First-principles data

F6 Sn1 Sr1 (R-3m) by PET-MAD-S 1.6+D3(BJ) (machine-learned potential) => stiffness matrix element C44 18.66 GPa, Poisson's ratio from the Hill-averaged bulk and shear moduli 0.385, longitudinal wave velocity of the polycrystalline aggregate 4.254 km s⁻¹, transverse elastic wave velocity in the polycrystal 1.838 km s⁻¹, Debye temperature from elastic constants 258.9 K
ordered In0.5Al0.5Se (C2/c) by PBEsol => K0 22 GPa
Hf1 Mo1 Pt1 Zr1 (P4mm) by TPSS => average volume per atom 18.1 Å³/atom
CsNa2Sb (R3m) by r²SCAN => hole effective mass (harmonic mean over directions) 0.564 mₑ
sodium metaborate (I-42d) by PBEsol => mean long-wavelength refractive index 1.676, Δn (ne − no) -0.005; vs experiment: NaBO2 (R-3c): refractive index = 1.461 (at 589 nm, least principal value)
Mo2 Ti3 (R-3m), +2% (0001) biaxial strain by LDA (VWN) => density of states N(E) averaged over approximately EF ± 0.2 eV 1.309 states/eV per atom
Sr4BaO5 (I4/mmm) by MACE-MPA-0 (machine-learned potential) => E_f -2.78 eV atom⁻¹
Al1 B1 N1 P1 (Pmc21) by r²SCAN => density of states N(E) averaged over approximately EF ± 0.2 eV 0.183 states/eV per atom
MgAl2O4 spinel (Fd-3m) by LDA => average volume per atom 9.3 Å³/atom; vs experiment: volume = 9.45 Å³/atom (diffraction)
SnGe3Si6 (Imm2), +1.5% biaxial strain in the (100) plane by GFN1-xTB (tight binding) => lowest optical-branch frequency at the BZ center (negative for an imaginary mode) 43.85 cm-1
Ga4Ge4Te3S (Pm) by r2SCAN+rVV10 => shear modulus (VRH average) 21.68 GPa, VRH-averaged elastic modulus E 53.32 GPa, maximum zone-centre phonon frequency ω_max of the modelled cell 303.5 cm-1, enthalpy of mixing ΔH_mix from the R-3m end members GaGeTe and GaGeS 9.016 meV per atom, Poisson's ratio from the Hill-averaged bulk and shear moduli 0.229
ordered Mg0.25Hg0.75S (P3m1), +2.25% [1-100]/[0001] shear strain by PBEsol (remark: without LO-TO splitting) => highest Γ-point phonon frequency 338 cm-1
Ba1 Bi1 Cu1 Te3 (P21/m) by PET-OMat-S (machine-learned potential) => E_f -0.69 eV atom⁻¹
Al1 La1 Pd1 Zn2 (Imm2) by MACE-MPA-0 (machine-learned potential) => lowest optical-branch frequency at the BZ center (negative for an imaginary mode) 69.55 cm-1
Al3 Nb1 Ti2 (P-3m1) by PBEsol => K0 123 GPa
Ba1 Ga1 Pt1 Zn2 (I4mm) by PBEsol (remark: without LO-TO splitting) => highest Γ-point phonon frequency 185 cm-1
Al1 As4 Ga5 P2 (R3), +2.4% uniaxial strain parallel to [1-100] by DD-r2SCANH => theoretical electronic band gap 1.54 eV
SrCuRuGe2 (I-4m2) by r²SCAN => bulk resistivity at room temperature 39.3 uOhm cm
SbTe3Se2 (Pm) by r²SCAN => E_f -0.03 eV atom⁻¹
In7 N1 P6 (R3m) by PBEsol => K0 70 GPa
As1 B4 P1 Sb2 (Pmm2), at 6 GPa by r²SCAN => lowest optical-branch frequency at the BZ center (negative for an imaginary mode) 113.4 cm-1, mean κ_lat (T = 300 K) 178.2 W/(m·K), Tr(κL)/3 at 300 K with zero isotopic mass variance 217.8 W/(m·K)
Cu2 Mg1 S1 Se3 Si1 (Cm) by MACE-MPA-0 (machine-learned potential) => K0 62 GPa
ordered BaI0.5Br1.5 (P-4m2) by PBEsol => E_f -2.29 eV atom⁻¹
Si2 Ta1 Zr1 (P21/m) by MS-PBEl => density of states N(E) averaged over approximately EF ± 0.2 eV 0.431 states/eV per atom
Freon 12 (Fdd2), at 1.5 GPa by r2SCAN+D3(BJ) (remark: without LO-TO splitting) => highest Γ-point phonon frequency 1123 cm-1
Bi1 Ir1 Ti6 (Pm-3) by r2SCAN+SOC (remark: doubtful: it includes the strain energy of another functional's geometry) => E_f -0.37 eV atom⁻¹
Al1 Cu8 (I4/mmm) by HSE06 => average volume per atom 12.2 Å³/atom
ordered Sr0.5Ca0.5SO4 (P-3m1) by HSE06 => average volume per atom 15.0 Å³/atom
Al4 In2 N5 P1 (P3m1), using the Ga2Al4N5P cell parameters by BEEF-vdW => density of states N(E) averaged over approximately EF ± 0.4 eV 0.052 states/eV per atom
Ba1 In1 Zn3 (I4mm) by r2SCAN+SOC => theoretical electronic band gap 0.00 eV
AgCd2AlSe4 (I-42m) by r²SCAN => ρ 5.253 g/cc, average nearest-neighbor distance 2.496 Å, a 6.075 Å, unit-cell parameter c 11.57 Å, average distance from the Al site to its 4 nearest neighbors 2.399 Å
Ag2 Be1 Pb1 Se1 Te3 (P1) by PET-OMAD-S (machine-learned potential) => E_f -0.12 eV atom⁻¹